First-principles data

[DFT-HSE06] SnSiO4 [P4122]: energy relative to the ordered F-43m structure = 32.61 meV/atom
[DFT (LDA)] PbBeZn2Se4 [No. 156]: computed band gap = 0.3 eV
[DD-r2SCANH] Rb2SiSb2 [No. 72], +1% equibiaxial strain in (010), other strain components zero: computed E_g (direct) = 1.776 eV
[PBEsol+DMFT] Co2Ag2Cu3 [No. 160], at 6 GPa: computed band gap = 0.0 eV
[DFT-PBEsol] RbCaSbBr6 [No. 163]: enthalpy of formation = -1.5 eV per atom
[GFN1-xTB (tight binding)] Ga3AlP2As2 [Fmm2]: atomic volume = 23 Å3/atom
[DFT-r2SCAN] ZrRuSi [No. 62], +2.4% [001] uniaxial strain: longest Ru–X distance (X = first-shell neighbor) = 2.544 Å, average Poisson strain = -0.965 %
[DFT-r2SCAN] InGa4Al2N7 [No. 160]: m_e* = 0.22 m_0
[DFT-HSE06] LuAlO3 [No. 160]: energy at which optical absorption first reaches 10 per micrometre = 6.934 eV, 589 nm reflectivity = 10.19 %, n at 589 nm = 1.938, optical constant k at λ = 589 nm = 0.000, n at 193 nm = 2.393, optical constant k at λ = 193 nm = 0.024 [experimental value: LuAlO3 (Pnma): refractive index 1.94 (single crystal, at 365 nm, Ce-activated)]
[DFT-HSE06] PbAs2S4 [R-3m]: computed E_g (direct) = 1.397 eV, hole effective mass (harmonic mean over directions) = 0.819 m_0
[SCAN] Be3HgTe4 [P-43m]: hole effective mass (harmonic mean over directions) = 0.247 m_0
[PBEsol+DMFT] Ti4FeCo3 [No. 123]: maximum dynamically screened moment of a d shell in the paramagnetic state = 0.442 μB, maximum instantaneous local moment of a d shell = 1.677 μB, QP mass enhancement = 1.544
[HSE06+D3] SbSe2 [No. 12], (001)-plane biaxial strain: -2%: cell length a = 15.88 Å, unit-cell edge length b = 3.966 Å, lattice parameter c = 12.44 Å, density ρ = 5.694 g/cm3, average nearest-neighbour interatomic distance = 2.501 Å, shortest Se–neighbor distance in the first coordination shell = 2.347 Å
[SevenNet-l3i5 (machine-learned potential)] HfZrCo4 [F-43m]: atomic volume = 14 Å3/atom
[PBEsol+DMFT] Ca3Fe2O5Br2 [I4/mmm], on the lattice of Ca3Fe2O5Cl2: maximum dynamically screened moment of a d shell in the paramagnetic state = 4.586 μB, maximum instantaneous local moment of a d shell = 4.623 μB
[rev-vdW-DF2] MoSe2 [No. 187], at 4 GPa: m_e* = 0.50 m_0 [experimental value: MoSe2 (1H monolayer, P63/mmc): electron mass 0.8 m_e (monolayer, temperature dependence of Shubnikov-de Haas oscillation amplitude)]